{"compound": "tetragonal Tl2SbBi", "space_group": "P-4m2", "method": "LDA", "volume per atom [Å3/atom]": 37.1}
{"compound": "trigonal S", "space_group": "P3221", "measured": "S (Fddd): volume 25.78 Å³/atom (diffraction)", "method": "PBEsol", "volume per atom [Å3/atom]": 24.9}
{"compound": "rhombohedral ordered Si0.5Ge0.5", "space_group": "R3m", "method": "GFN1-xTB (tight binding)", "volume per atom [Å3/atom]": 23.1}
{"compound": "InAlN2", "space_group": "P3m1", "system": "+0.5% biaxial strain in the (0001) plane", "method": "PBEsol", "volume per atom [Å3/atom]": 13.1}
{"compound": "monoclinic AlGaO3", "space_group": "Cm", "system": "at 20 GPa", "method": "PET-OMat-S (machine-learned potential)", "volume per atom [Å3/atom]": 8.9}
{"compound": "monoclinic ordered GeS0.25Se0.75", "space_group": "Pm", "system": "-2% (001) biaxial strain", "method": "LDA", "volume per atom [Å3/atom]": 20.5}
{"compound": "tetragonal Ru2CaP2", "space_group": "I4/mmm", "method": "PET-OMat-S (machine-learned potential)", "volume per atom [Å3/atom]": 16.3}
{"compound": "cubic TiNiLa2O6", "space_group": "Fm-3m", "method": "SevenNet-0 (machine-learned potential)", "volume per atom [Å3/atom]": 12.2}
{"compound": "tetragonal WSnO5", "space_group": "I4mm", "method": "CHGNet 0.3.0 (machine-learned potential)", "volume per atom [Å3/atom]": 19.1}
{"compound": "trigonal ordered SnS0.5Se1.5", "space_group": "P3m1", "method": "optB88-vdW", "volume per atom [Å3/atom]": 25.7}
{"compound": "α-Ga2O3", "system": "+2% (0001) biaxial strain", "measured": "unstrained Ga2O3 (C2/m): volume 10.44 Å³/atom (273 K, diffraction)", "method": "GFN1-xTB (tight binding)", "volume per atom [Å3/atom]": 10.7}
{"compound": "rhombohedral ordered AlP0.5Sb0.5", "space_group": "R3m", "system": "+0.8% (0001) biaxial strain", "method": "PET-MAD-S 1.6 (machine-learned potential)", "volume per atom [Å3/atom]": 25.1}